Computed values

At the DFT-HSE06 level, 4H-SnS₂ shows a calculated smallest valence-to-conduction band gap at the same k-point of 2.274 eV. As measured, SnS2 (P-3m1) has a smallest direct gap of 2.88 eV (optical measurement).
According to MACE-MPA-0 (machine-learned potential), HfTi3O8 (Immm) has an E_form of -3.3 eV/atom.
At the DFT-r2SCAN level, the beta-CrCsCl₃ (1 0 0) surface (slab thickness = 12.4 Å) (remark: not the ground state) shows a magnetic moment of 0.8 μB per atom.
According to SCAN, Sn₂Ge₅Si (R3m) (remark: doubtful) has an electronic DOS in a window of about ±0.4 eV centered on the Fermi energy of 0.121 states/eV per atom.
At the DFT-PBEsol level, the (110) surface of TiCrH (Amm2) (6.2 Å film) (remark: doubtful) shows an electronic DOS in a window of about ±0.2 eV centered on the Fermi energy of 0.910 states/eV per atom.
According to DFT-PBE, Ga₅In₂P₇ (R3m) has an E_form of -0.3 eV/atom.
At the DFT-PBEsol level, Sn₄Ge₃ (C2/m) shows an electronic DOS in a window of about ±0.2 eV centered on the Fermi energy of 0.451 states/eV per atom.
According to vdW-DF-cx, TiScN₂ (P4/mmm) has a calculated band gap of 0.0 eV.